CaNiIn2 (001) in Cmcm, no. 63, 15.0 Å thick layer
functional: PBEsol
work function φ: 4.11 eV

Pb6SbSnS8 in P1, no. 1, short dopant–dopant distance
functional: PBEsol
unit cell dimension a: 8.273 Å
cell length b: 8.299 Å
lattice constant c: 11.75 Å
closest separation of the Sb atom pair: 4.051 Å

CaPdIn5 in P4/mmm
functional: r2SCAN
unit cell dimension a: 4.703 Å
lattice constant c: 7.527 Å

Mn2ZnC in R-3m, (11-20) surface, 7.0 Å film
functional: PBEsol+DMFT
largest long-lived d-shell local moment in the paramagnetic state: 2.898 μB
largest instantaneous d-shell magnetic moment: 3.191 μB

Ti6FeIn2 in P-62m, no. 189, neutral interstitial Ti, 27 atoms/cell
functional: r2SCAN
largest displacement of a host atom: 0.492 Å

GeO2 in C2/m, (001) surface, 6.0 Å film
functional: HSE06
surface energy σ: 0.56 J m⁻²

Hf3FeRh2 in P4/mmm, (110) surface, 8.8 Å film
functional: LDA
work function φ: 3.97 eV

CdAl2SnO6 in R3, no. 146, In replacing Cd, substitution level 1/7
functional: HSE06
calculated largest E_g near the Fermi energy: 3.621 eV
calculated gap between the highest occupied and lowest unoccupied levels: 0.000 eV

indium(II) sulfide in Pnnm, no. 58
functional: HISS
calculated largest E_g near the Fermi energy: 3.062 eV
calculated gap between the highest occupied and lowest unoccupied levels: 3.062 eV
experiment: band gap 1.9 eV (single crystal, 300 K, optical measurements)

Ca3PClBr2 in P4/mmm, no. 123
functional: r²SCANh
calculated bandgap: 2.61 eV

Mg3Ru3Ga2B in P31m, no. 157, Si replacing Ga, substitution level 1/6
functional: BEEF-vdW
electronic DOS in a window of about ±0.4 eV centered on the Fermi energy: 0.429 states/eV per atom

Cs2MoOF5 in I4mm, no. 107
functional: HSE06
unit cell dimension a: 6.574 Å
lattice constant c: 9.217 Å
ρ: 3.942 g/cm^3
mean nearest-neighbor separation: 2.183 Å
average distance from Cs to its 12 nearest neighbors: 3.303 Å

La2RhNi8Al in Cmmm, no. 65, neutral La vacancy, 36 atoms/cell
functional: HSE06
electronic DOS in a window of about ±0.4 eV centered on the Fermi energy: 0.586 states/eV per atom

MoSi2-type OsAl2 (001), 8.3 Å thick layer
functional: PBEsol
surface energy σ: 2.17 J m⁻²

Li2MnBr4 in Cmmm, no. 65
functional: r2SCAN
maximum spin magnetic moment on a single atom: 4.612 μB

tetragonal diplatinum silicide, In replacing Pt, substitution level 1/16
functional: HSE06
electronic DOS in a window of about ±0.4 eV centered on the Fermi energy: 0.237 states/eV per atom

MgSc2Pt2 in P4/mbm, no. 127, neutral Sc vacancy, 30-atom host supercell, chemical potentials taken from the elemental phases
functional: PBEsol
defect formation energy: 3.34 eV

ZrWN2 in P-6, no. 174
functional: r2SCAN
atomic volume: 11.8 A^3/atom

TiTa2VSi8 in C2, no. 5, neutral Si vacancy (next to 2 Si, 2 Ti and 2 V), 36 atoms/cell
functional: HISS
electronic DOS in a window of about ±0.4 eV centered on the Fermi energy: 0.271 states/eV per atom

Ta2Nb2C3 (11-20) in R-3m, no. 166, 7.8 Å thick layer
functional: HISS
remark: doubtful: it includes the strain energy of another functional's geometry
surface energy σ: 3.74 J m⁻²

Sn3Pt2S10 in C2/m, no. 12, 2D sheet, 1 monolayer
functional: rVV10
hole effective mass m_h* harmonically averaged over directions: 0.608 m₀

Ti2Al in P63/mmc, (10-10) surface, 3.9 Å film
functional: HSE12s
electronic DOS in a window of about ±0.2 eV centered on the Fermi energy: 1.202 states/eV per atom

A15 Mo3Sn, In replacing Sn, substitution level 1/8
functional: r2SCAN
electronic DOS in a window of about ±0.4 eV centered on the Fermi energy: 0.550 states/eV per atom

In4GaAs3Sb2 (010) in Cm, no. 8, 6.6 Å thick layer
functional: r²SCAN+SOC
remark: doubtful: it includes the strain energy of another functional's geometry
surface energy σ: 0.53 J m⁻²